Simulation summary

DFT (PBE) gives VSi [Cmmm, orthorhombic] a formation energy per atom of -0.32 eV per atom. DFT (r2SCAN) predicts that In₃P₂As [Imm2, orthorhombic] (remark: doubtful: it includes the strain energy of another functional's geometry) has a formation energy per atom of -0.37 eV per atom. DFT (PBEsol) predicts that Nb₃Zr₂C₂N₃ [Cm, monoclinic] has a formation energy per atom of -1.18 eV per atom. DFT (PBEsol) gives Sn₂LaKO₆ [P4/mmm, tetragonal] (P4/mmm starting geometry) a formation energy per atom of -2.20 eV per atom. DFT-LDA predicts that pirquitasite (silver zinc tin sulfide) [I-4, tetragonal] (remark: doubtful: it includes the strain energy of another functional's geometry) has a formation energy per atom of -0.42 eV per atom. DFT-LDA gives Co₂Mg₉Ca [P6/mmm, hexagonal] (remark: doubtful: it includes the strain energy of another functional's geometry) a formation energy per atom of 0.08 eV per atom. DFT (PBEsol) predicts that beta-thorium diarsenide has a formation energy per atom of -1.06 eV per atom. PBE+D3 predicts that Ag₂BaSe₂ [I4/mmm, tetragonal] has a formation energy per atom of -0.90 eV per atom. PET-MAD-S 1.6 (machine-learned potential) gives AlGa₂As₂Sb [I-4m2, tetragonal] a formation energy per atom of -0.41 eV per atom. r2SCAN+D4 gives Cd₃S₂Se [P-3m1, trigonal] (remark: doubtful: it includes the strain energy of another functional's geometry) a formation energy per atom of -0.72 eV per atom. r2SCAN+D3(BJ) gives MoWTa₂S₈ [Pmm2, orthorhombic] a formation energy per atom of -1.12 eV per atom. DFT (PBEsol) gives Cd4Sb2Se [P-6m2] a formation energy per atom of -0.02 eV per atom. AM05 gives ordered Zr₀.₇₅Ti₀.₂₅N [Pm-3m, cubic] a formation energy per atom of -1.81 eV per atom. DFT (r2SCAN) gives Ni₂CoRuSi₈ [Cm, monoclinic] (remark: doubtful: it includes the strain energy of another functional's geometry) a formation energy per atom of -0.38 eV per atom. SCAN gives PtSi (platinum silicide) [P2₁3, cubic] (remark: doubtful: it includes the strain energy of another functional's geometry) a formation energy per atom of -0.58 eV per atom. When PtSi (Pnma) is measured, the formation enthalpy is -120 kJ/mol (298.15 K). SevenNet-0 (machine-learned potential) gives TiCr2MoN4 [Pmm2] a formation energy per atom of -0.68 eV per atom. optB88-vdW predicts that GeBiSbTe₄ [R3m, rhombohedral] has a formation energy per atom of -0.02 eV per atom. SevenNet-0 (machine-learned potential) predicts that OsMnVHf [F-43m, cubic] has a formation energy per atom of -0.28 eV per atom. SevenNet-l3i5 (machine-learned potential) gives Al₂Mg₃O₆ [R3m, rhombohedral] a formation energy per atom of -2.74 eV per atom. DFT (PBEsol) predicts that Mo2RuCo [P3m1] has a formation energy per atom of 0.20 eV per atom. DFT (r2SCAN) predicts that Mg3SSe2 [P-3m1] has a formation energy per atom of -1.52 eV per atom. SCAN predicts that Ru₈Nb₄TaTi₃ [P4mm, tetragonal] (remark: doubtful: it includes the strain energy of another functional's geometry) has a formation energy per atom of -0.50 eV per atom. DFT (r2SCAN) gives TaBiPb₂O₆ [P4/mmm, tetragonal] a formation energy per atom of -1.66 eV per atom. rSCAN predicts that Sb₆Se₂Te₇ [C2/m, monoclinic] (remark: doubtful: it includes the strain energy of another functional's geometry) has a formation energy per atom of -0.14 eV per atom.